Calculated properties

1. monoclinic Ni2V2O7 in C2/c, no. 15: PET-OMat-S (machine-learned potential) (remark: not the ground state) volume 14 Å³/atom [experiment: Ni2V2O7 (P21/c): volume = 11.33 Å³/atom (diffraction)]
2. monoclinic Co3CuNi4 in Cm, no. 8: EAM (force field) lowest optical phonon at the zone centre (negative if imaginary) 96.22 cm⁻¹
3. hexagonal Xe in P63/mmc, no. 194, -1.2% (0001) biaxial strain: r²SCAN+D3(BJ) volume 60 Å³/atom
4. CrWFe10 in Cm: DFT (PBEsol) formation energy 0.0 eV/atom